Simulation summary

Compound, Symmetry, Case, Functional, Remark, Calculated band gap [eV], experiment
macedonite (lead(II) titanate), -, -3.6% biaxial strain in the (001) plane, HSE06, -, 3.02, -
lanthanum yttrium niobium oxide LaYNb₂O₈, C2, +2.25% shear strain between [001] and [010], HSE06@PBE, -, 5.73, -
barium strontium titanium oxide Ba₂SrTi₃O₉, Pmm2, -1% uniaxial strain along [010], PBE0, -, 4.07, -
zirconium vanadium sulfide ZrVS₄, P-6m2, "+1% biaxial strain in the (0001) plane, other dimensions held", r2SCAN, -, 0.00, -
cubic aluminum monophosphide, -, -1.5% uniaxial strain along [001], GW (G0W0 from PBE), -, 2.22, "unstrained AlP (F-43m): band gap = 2.45 eV (300 K, indirect absorption edge)"
SiGe, C2/m, "+1.5% biaxial strain in the (100) plane, other dimensions held", PBE, -, 0.44, "Si0.5Ge0.5 (alloy, amorphous): optical gap = 1.45 eV (film, hydrogenated a-Si,Ge:H, about 50 at.% Ge, glow discharge, Tauc plot)"
molybdenum iron nitride Mo₂Fe₂N, P4/mmm, -, r2SCAN, -, 0.00, -
Ti4W2AlSn, R-3m, -, r2SCAN, -, 0.00, -
AuSbO2, R-3m, -, HSE06, -, 0.90, -
In2S3, R-3m, +2% uniaxial strain along [1-100], HSE06@PBE, -, 1.14, unstrained In2S3 (I41/amd): band gap = 2.1 eV
LiCaAlF6, P-31c, +0.75% biaxial strain in the (0001) plane, PBEsol, -, 7.71, "unstrained LiCaAlF6 (Li2ZrF6 type, P-31c): band gap = 12.65 eV"
indium gallium antimonide InGaSb₂, P3m1, +1.5% shear strain between [11-20] and [1-100], HSE06, "doubtful: the step to a band edge, which was taken from another method's bands, may not hold here", 0.00, "unstrained Ga0.5In0.5Sb (alloy, F-43m): band gap = 0.43 eV"
Ga₂PAs, P3m1, -, PBE0, -, 2.19, "GaP0.5As0.5 (alloy, F-43m): band gap = 2.05 eV"
Hf₂S₂SeTe, P3m1, -, HSE06, -, 0.00, -
gallium aluminum phosphide GaAl₂P₃, P3m1, -, GW (G0W0 from PBE), -, 2.25, -
SnGe2S3, P-3m1, -, LDA, -, 0.00, -
SnSi3O8, C2/m, at 3 GPa, HSE06, -, 5.46, -
ScInN2, R-3m, -, B3LYP, -, 3.50, -
SnSiO₄, Pmma, at 4.5 GPa, HSE06@PBE, -, 4.49, -
Ag₂Ga₂SeS₃, P1, +2.4% biaxial strain in the (001) plane, WC, -, 0.00, -
SnGeSi₂O₈, Pm, -2% biaxial strain in the (001) plane, HSE06@PBE, -, 4.49, -
demicheleite-(Cl) (bismuth thiochloride), Pnma, -, PBE, -, 1.85, band gap = 1.89 eV (experimental value quoted from Springer Materials)
Ga₄Se₃S, P3m1, -, PBEsol+D3, -, 0.88, -
calcium difluoride, Fm-3m, +1% uniaxial strain along [001], GW (G0W0 from PBE), -, 10.62, unstrained CaF2 (Fm-3m): band gap = 12.0 eV (298 K)
hafnium titanium niobium nitride HfTi₂Nb₂N₅, R-3m, +2.4% uniaxial strain along [11-20], PBEsol, -, 0.00, -
ferroelectric LiNbO3, R3c, +1.5% biaxial strain in the (0001) plane, GLLB-SC, -, 5.98, unstrained LiNbO3 (R3c): band gap = 4.19 eV (ultraviolet reflectivity)
PtSSe, P3m1, P3m1 order with 60% unlike pairs, r2SCAN, -, 0.00, -
molybdenum tungsten chromium nitride MoWCr₂N₂, P4mm, -, LDA, -, 0.00, -
InGaAl2N4, P3m1, -, PBE, -, 1.06, -
yttrium indium gallium oxide YInGa₂O₆, Cm, -, PBEsol, -, 1.86, -
AlBP₂, P3m1, -, HSE06@PBE, -, 1.19, -
Si₇Ge₃Sn₄, R3m, "+3% biaxial strain in the (10-10) plane, other dimensions held", r2SCAN, -, 0.00, -